1. monoclinic LiV₂F₇ in C2/c: r2SCAN+U (remark: the magnetic order is undecided) largest atomic magnetic moment 1.51 μB, spontaneous magnetization 0.42 T, min(E_non-FM) − EFM 0.0 meV per magnetic atom
2. cubic GdRh₃C in Pm3̄m: r2SCAN (remark: the magnetic order is undecided) largest atomic magnetic moment 7.02 μB, spontaneous magnetization 1.13 T, absolute spin polarisation at the Fermi level 5 %, min(E_non-FM) − EFM -4 meV per magnetic atom [observed: saturation moment per atom 1.402 μB (cubic perovskite, powder, in a saturating field, SQUID magnetometry)]
3. barium monoferrite (BaFe2S4) in I4/m: PBE largest atomic magnetic moment 2.47 μB, spontaneous magnetization 0.00 T, min(E_non-FM) − EFM -262 meV per magnetic atom
4. cubic Cs₂TlMnF₆ in Fm3̄m: PBE largest atomic magnetic moment 3.19 μB, spontaneous magnetization 0.23 T, absolute spin polarisation at the Fermi level 100 %, min(E_non-FM) − EFM 3 meV per magnetic atom
5. cubic MnCrF₃ in Pm3̄m: r2SCAN+U largest atomic magnetic moment 4.50 μB, spontaneous magnetization 0.00 T, absolute spin polarisation at the Fermi level 0.0 %, min(E_non-FM) − EFM -14 meV per magnetic atom
6. Li3Ni4MnO8 in P1: r2SCAN largest atomic magnetic moment 2.51 μB, spontaneous magnetization 0.00 T, min(E_non-FM) − EFM -52 meV per magnetic atom
7. Hg2Co3O7 in Cm: r2SCAN largest atomic magnetic moment 0.26 μB, spontaneous magnetization 0.06 T, absolute spin polarisation at the Fermi level 100 %, min(E_non-FM) − EFM 12 meV per magnetic atom
8. MnCoNiGe in F-43m: r2SCAN largest atomic magnetic moment 3.64 μB, spontaneous magnetization 1.44 T, absolute spin polarisation at the Fermi level 36 %, min(E_non-FM) − EFM 48.9 meV per magnetic atom [observed: MnCoNiGe (alloy, Fm-3m): saturation moment per atom 1.025 μB (5 K, magnetisation isotherm to 50 kOe)]
9. Li5FeN3 in Cc: r2SCAN largest atomic magnetic moment 2.64 μB, spontaneous magnetization 0.00 T, min(E_non-FM) − EFM -144 meV per magnetic atom
10. orthorhombic Ti₂NiPd in Pmm2: r2SCAN (remark: the magnetic order is undecided) largest atomic magnetic moment 0.28 μB, spontaneous magnetization 0.00 T, absolute spin polarisation at the Fermi level 0.0 %, min(E_non-FM) − EFM -0.9 meV per magnetic atom
11. Cs4NiO5 in P-1: r2SCAN+U (remark: the magnetic order is undecided) largest atomic magnetic moment 0.83 μB, spontaneous magnetization 0.05 T, min(E_non-FM) − EFM 0.0 meV per magnetic atom
12. monoclinic Cs₂PdIrO₄ in C2/m: r2SCAN largest atomic magnetic moment 1.10 μB, spontaneous magnetization 0.00 T, min(E_non-FM) − EFM -6.7 meV per magnetic atom
13. CoNiBe6 in P4/mmm: r2SCAN largest atomic magnetic moment 0.92 μB, spontaneous magnetization 0.00 T, absolute spin polarisation at the Fermi level 0.0 %, min(E_non-FM) − EFM -28 meV per magnetic atom
14. monoclinic CsMoCl₃ in C2/c: r2SCAN+U+rVV10 largest atomic magnetic moment 2.74 μB, spontaneous magnetization 0.00 T, min(E_non-FM) − EFM -90 meV per magnetic atom
15. Li5Mn3P4 in I-42m: r2SCAN (remark: the magnetic order is undecided) largest atomic magnetic moment 3.75 μB, spontaneous magnetization 0.24 T, absolute spin polarisation at the Fermi level 100 %
16. hexagonal NbMnGa in P6̄2m: r2SCAN largest atomic magnetic moment 3.42 μB, spontaneous magnetization 0.67 T, absolute spin polarisation at the Fermi level 30 %, min(E_non-FM) − EFM 54 meV per magnetic atom